Calculated properties

According to HSE, AgAlSiO4 (P63) has a calculated band gap Eg of 4.0 eV.
At the r²SCAN level, a (013)-oriented CsNaSiAs2 surface (Fddd) shows a surface energy of 0.3 J m-2.
At the r²SCAN level, a (010)-oriented TaMo5HTe8 surface (P-1) shows a workfunction of 5.0 eV.
According to r²SCAN+rVV10, Nb3V2Te4 (Cm) has a crystal density of 7.26 g/cm^3, an energy relative to competing phases of 45 meV/atom and an E_coh of 4.94 eV per atom.
According to r²SCAN, the (111) surface of CoNiSi2 (P21/m) (no spin) has a workfunction of 4.7 eV.
At the HSEsol level, Ca2CdIn(OH)S4 (P-3m1) shows a volume per atom of 19 Å³/atom.
At the r²SCAN level, the (213) surface of NdOsGeSi2 (I4mm) shows a surface energy of 1.6 J m-2.
At the r²SCAN+rVV10 level, AgReTe4 (P21/c) shows a K0 of 79 GPa.
At the r²SCAN level, CaMgAl2Si2N6 (P1) shows a volume per atom of 11 Å³/atom.
At the r²SCAN level, Mg4Co7P6 (Im-3m) shows a G-modulus of 115 GPa and an E-modulus of 280 GPa.
According to r²SCAN+rVV10, a (111)-oriented Pt9Si2As6 surface (Fm-3m) has a surface energy of 1.1 J m-2.
At the r²SCAN level, arsenolite (As4O6) (Fd-3m) shows a formation energy of -1.3 eV per atom. In experiments on it, the formation enthalpy is -657.06 kJ/mol for As2O3 (arsenolite, 298 K, electrochemical potential and calorimetry).
At the r²SCAN for the defects, against the other code's G0W0 band edges level, ordered Mg0.25Zn0.75O (Pmn21) shows a p-type doping limit above the G0W0 VBM of 0.81 eV and an n-type doping limit below the G0W0 CBM of -1.42 eV.
At the r²SCAN+D4 level, Hf4Te23 (C2/m) shows a K0 of 16 GPa.
At the r²SCAN level, c-Zr3N4 shows a crystal density of 7.04 g/cm^3 and an E_coh of 6.91 eV per atom. In experiments on it, the density is 7.15 g/cm³ (cubic (c-Zr3N4)).
At the r²SCAN+rVV10 level, Ba2AuO3 (C2/m) shows a formation energy of -2.1 eV per atom.
At the r²SCAN level, the (11-20) surface of LuCuZnSe3 (R3m) shows a surface energy of 0.6 J m-2.
According to r²SCAN, a (221)-oriented Sc8Ag4Ga3Sn surface (Pm-3m) has a surface energy of 1.4 J m-2.
According to r²SCAN, Cr4C3N (R3m) has a largest atomic magnetic moment of 1.75 μB, a μ_0M_s of 0.00 T, an absolute value of the spin polarization at EF of 0.00 % and a ferromagnetic stabilization energy relative to the lowest competing magnetic order of -171 meV per magnetic atom.
At the r²SCAN level, a (001)-oriented NiCu47Ge6 surface (Pm) shows a r2SCAN-calculated energy of nondissociative adsorption of H2O of -0.62 eV.
According to r²SCAN, Ti5AlB8 (P63/mmc) has a net spin moment of 0.0 μ_B/atom.
According to r²SCAN+rVV10, against HSE06's band edges, Sb(Te) in Cs2Te (Pnma) has a deepest defect level measured from the nearest band edge of 1.16 eV, a donor level below the CBM of 2.10 eV and a dopant acceptor level above the VBM of 1.48 eV.
According to r²SCAN, a (211)-oriented LuSc2WRu4 surface (I4/mmm) has a surface energy of 2.3 J m-2.
According to HSE, KCuHfSe3 (Pnma) has a calculated band gap Eg of 1.2 eV. When KCuHfSe3 (P21/m) is measured, the band gap is 1.3 eV (powder, diffuse reflectance).
According to HSE, SiCl2 (Pnma) has a calculated min. direct gap of 2.85 eV.
According to r²SCAN, Ag5GaSi2O8 (P-4) has a crystal density of 6.05 g/cm^3, an energy relative to competing phases of 58 meV/atom and an E_coh of 4.55 eV per atom.
According to r²SCAN, a (110)-oriented SrErPt4 surface (F-43m) has a surface energy of 1.3 J m-2.
At the r²SCAN level, Hf4Ni3Pd9 (P-6m2) shows a K0 of 196 GPa.
At the r²SCAN+rVV10 level, Tl3Si26 (R3m) shows a volume per atom of 21 Å³/atom.
At the r²SCAN level, AlTaO4 (I41md) shows a K0 of 238 GPa.
At the r²SCAN+U level, delafossite CuRhO2 (R-3m) shows a volume per atom of 12 Å³/atom. Measurements on CuRhO2 (R-3m) find a volume of 11.71 Å³/atom (diffraction).
At the r²SCAN+rVV10 level, Ir2Si3Te3 (R-3) shows a volume per atom of 22 Å³/atom.